Calculated properties

With r²SCANh, we obtain for Cu2SrO2 (#141) a calculated smallest direct gap of 2.91 eV, a ρ_calc of 5.63 g/cm³ and an energy relative to the most stable decomposition products of 18 meV atom⁻¹. As measured, it has a band gap of 3.3 eV and a density of 5.51 g/cm³ (single crystal, direct density measurement).
Calculations on Ni2O(SO4)2·9H2O (#1) with HSE06+D3 (remark: the magnetic order is undecided) yield a magnetization M of 0.05 μ_B/atom.
With r²SCAN+U, we obtain for WCoBO6 (#150) a cell volume per atom of 10.2 Å3/atom.
With r²SCAN, we obtain for Ta6Mn23 (Fm-3m) a ρ_calc of 9.59 g/cm³, an energy relative to the most stable decomposition products of 99 meV atom⁻¹, an energy of cohesion of 4.16 eV per atom and a total DOS at the Fermi energy of 0.58 per eV per atom.
Calculations on the (211) surface of Co6Mn4CrVB6 (#25) with r²SCAN yield a surface energy γ of 3.01 J/m².
With r²SCAN, we obtain for SnMoBa2As4 (#1) a formation energy from the elements of -0.70 eV per atom.
Calculations on Chevrel-phase Mo3S4 with r²SCAN yield a magnetization M of 0.00 μ_B/atom.
With HSE06, we obtain for Ca3TbAlTi3O12 (Pc) (remark: 4f moments left out) a magnetization M of 0.00 μ_B/atom.
Calculations on the (001) surface of SnHgCs2 (#120) with r²SCAN (remark: perhaps lowered by a distortion) yield a surface energy γ of 0.18 J/m².
With r²SCAN, we obtain for IrTaO4 (Cmmm) a formation energy from the elements of -2.02 eV per atom.
Calculations on the (0001) surface of Mn2NdLaAs2Te2 (#156) with r²SCAN+rVV10 yield a surface energy γ of 0.15 J/m².
With r²SCAN+U+rVV10, we obtain for CoBiGeO5 (#14) (NM calculation) a cell volume per atom of 12.2 Å3/atom.
Calculations on AlInLi2Te4 (#82) with HSE06 yield a calculated bandgap of 2.58 eV.
Calculations on Nb2TaTe5 (#20) with r²SCAN+rVV10 yield a calculated bandgap of 0.00 eV.
With r²SCAN, we obtain for chalcopyrite In0.5Al0.5As a modulus of rigidity of 36 GPa and a Young's modulus of 92 GPa.
Calculations on SnK2Si3O9 (#146) with HSE06 yield a calculated bandgap of 5.98 eV.